tetragonal Fr2CuBr5 [P4/mmm]
functional: DFT-PBEsol
N(E) within ~0.2 eV of EF: 0.549 states/eV per atom

rhombohedral In3AlNAs3 [R3m]
functional: DFT-HSE06
N(E) within ~0.2 eV of EF: 0.052 states/eV per atom

cubic Y3PbC [Pm-3m], under biaxial strain of +1.6% in the (110) plane, other dimensions fixed
functional: DFT (LDA)
N(E) within ~0.2 eV of EF: 0.498 states/eV per atom

tetragonal tungsten digermanide (WGe2) [I4/mmm]
functional: HSE12s
N(E) within ~0.2 eV of EF: 0.109 states/eV per atom

orthorhombic Pd4NiCuSn2 [Pmmm], +3% [010]/[001] shear strain
functional: DFT-PBEsol
N(E) within ~0.2 eV of EF: 0.395 states/eV per atom
energy relative to the unstrained structure: 3.241 meV per atom
shear stress τ: 2.325 GPa

orthorhombic Ta2Al3 [Cmcm], at 10 gigapascals
functional: DFT-r2SCAN
N(E) within ~0.2 eV of EF: 0.534 states/eV per atom

tetragonal LiFeSe2 [I4_1/amd]
functional: DFT-PBEsol
N(E) within ~0.2 eV of EF: 0.969 states/eV per atom
spin polarization near the Fermi level: -68.65 %
largest local spin magnetic moment μ_spin: 2.406 Bohr magnetons

L12 MnPt3 [Pm-3m]
functional: LDA+SOC
N(E) within ~0.2 eV of EF: 0.915 states/eV per atom
largest local spin magnetic moment μ_spin: 3.551 Bohr magnetons
maximum absolute m_orb over all atomic sites: 0.025 Bohr magnetons
experiment: ordered moment 3.6 μB (Cu3Au type, for Mn, 77 K, atomically ordered)

monoclinic W2Ta3Ni [Cm], lattice fixed to that of W2Mo3Ni
functional: r²SCAN+rVV10
N(E) within ~0.2 eV of EF: 0.780 states/eV per atom

tetragonal Sc2Pd2Pb [P4/mbm], biaxially strained by +3% in the (110) plane
functional: r²SCAN-L
N(E) within ~0.2 eV of EF: 0.592 states/eV per atom

trigonal Nb2W4Mo3 [P-3m1]
functional: AM05
N(E) within ~0.2 eV of EF: 0.486 states/eV per atom

cubic AuIn2 [Fm-3m], +1.8% [001]/[110] shear strain
functional: r²SCAN+SOC
remark: doubtful: the k-mesh, or the interpolation on it, may be too coarse
N(E) within ~0.2 eV of EF: 0.327 states/eV per atom
average band velocity magnitude at EF: 11.45 10⁵ m/s

Ni2Au2In5Bi [P3m1]
functional: SG4
remark: doubtful
N(E) within ~0.2 eV of EF: 0.489 states/eV per atom

SrCu4Ge3 [P4/mmm], on the lattice of SrAg4Ge3
functional: DFT-PBEsol
N(E) within ~0.2 eV of EF: 0.462 states/eV per atom

tetragonal Co4Cu3 [I4/mmm]
functional: DFT-PBEsol
N(E) within ~0.2 eV of EF: 0.907 states/eV per atom
spin polarization near the Fermi level: -63.61 %
largest local spin magnetic moment μ_spin: 1.553 Bohr magnetons

Zn2GaAl [C2/m], +2.4% biaxial strain in the (001) plane
functional: DFT (LDA)
remark: doubtful: the k-mesh, or the interpolation on it, may be too coarse
N(E) within ~0.2 eV of EF: 0.318 states/eV per atom
average band velocity magnitude at EF: 13.09 10⁵ m/s

tetragonal NbTa2Fe3 [P4/mmm]
functional: TPSS
N(E) within ~0.2 eV of EF: 0.795 states/eV per atom
spin polarization near the Fermi level: 64.33 %
largest local spin magnetic moment μ_spin: 1.269 Bohr magnetons

rhombohedral HfNbCSi [R3m]
functional: DFT-r2SCAN
N(E) within ~0.2 eV of EF: 0.708 states/eV per atom
average band velocity magnitude at EF: 3.409 10⁵ m/s

orthorhombic V3B4 [Immm], at 2 gigapascals
functional: DFT-r2SCAN
N(E) within ~0.2 eV of EF: 0.382 states/eV per atom

hexagonal tantalum disilicide
functional: DFT-PBEsol
N(E) within ~0.2 eV of EF: 0.369 states/eV per atom
modulus of rigidity (Hill average): 150.9 GPa
VRH-averaged elastic modulus E: 360.7 GPa
elastic stiffness c11: 382.3 GPa
elastic stiffness c12: 83.00 GPa
elastic stiffness c13: 92.35 GPa
experiment: shear modulus 151 GPa (295 K, resonant ultrasound spectroscopy), Young's modulus 359 GPa (295 K, resonant ultrasound spectroscopy), C11 375.3 GPa (resonant ultrasound spectroscopy), C12 78.4 GPa (resonant ultrasound spectroscopy), C13 90.1 GPa (resonant ultrasound spectroscopy)

Zn7Cu [Fmmm], -4.5% biaxial strain in the (010) plane, other dimensions held
functional: DFT-PBEsol
remark: doubtful: the k-mesh, or the interpolation on it, may be too coarse
N(E) within ~0.2 eV of EF: 0.273 states/eV per atom

tetragonal Fe3Ni5 [P4/mmm]
functional: optB88-vdW+SOC
N(E) within ~0.2 eV of EF: 0.794 states/eV per atom
largest local spin magnetic moment μ_spin: 2.514 Bohr magnetons
maximum absolute m_orb over all atomic sites: 0.052 Bohr magnetons

hexagonal NbRh3 [P6_3/mmc]
functional: DFT-HSE06
N(E) within ~0.2 eV of EF: 0.492 states/eV per atom

tetragonal Nb5Mn [P4/mmm], uniaxial strain ∥ [100]: -1%
functional: optB88-vdW
N(E) within ~0.2 eV of EF: 0.950 states/eV per atom

tetragonal NiCu3Al [I4mm], at 2.5 gigapascals
functional: DFT-HSE06
N(E) within ~0.2 eV of EF: 0.307 states/eV per atom

cubic Au3Si [Pm-3m]
functional: DFT (LDA)
N(E) within ~0.2 eV of EF: 0.351 states/eV per atom
average band velocity magnitude at EF: 8.052 10⁵ m/s

monoclinic AgCu3 [C2/m]
functional: WC
N(E) within ~0.2 eV of EF: 0.298 states/eV per atom
average band velocity magnitude at EF: 10.05 10⁵ m/s

tetragonal La2BiAs [P4/mmm], at 1.5 gigapascals
functional: DFT-HSE06
N(E) within ~0.2 eV of EF: 0.056 states/eV per atom

orthorhombic TaTiMn4B2 [Amm2], uniaxial strain ∥ [100]: +1.6%
functional: SOGGA
N(E) within ~0.2 eV of EF: 0.869 states/eV per atom
spin polarization near the Fermi level: -14.78 %
largest local spin magnetic moment μ_spin: 0.327 Bohr magnetons

hexagonal scandium monotelluride (ScTe) [P6_3/mmc], biaxially strained by +1.5% in the (10-10) plane
functional: DFT-PBEsol
N(E) within ~0.2 eV of EF: 0.548 states/eV per atom
energy relative to the unstrained structure: 3.073 meV per atom
average in-plane normal stress (+ tensile, − compressive): 1.520 GPa

monoclinic Hf3Se4Te2 [C2/m]
functional: rev-vdW-DF2
N(E) within ~0.2 eV of EF: 0.147 states/eV per atom

cubic CsHgCl3
functional: DFT-PBEsol
N(E) within ~0.2 eV of EF: 0.123 states/eV per atom
modulus of rigidity (Hill average): 12.19 GPa
VRH-averaged elastic modulus E: 32.75 GPa
elastic stiffness c11: 57.15 GPa
elastic stiffness c12: 23.61 GPa
elastic stiffness c44: 9.83 GPa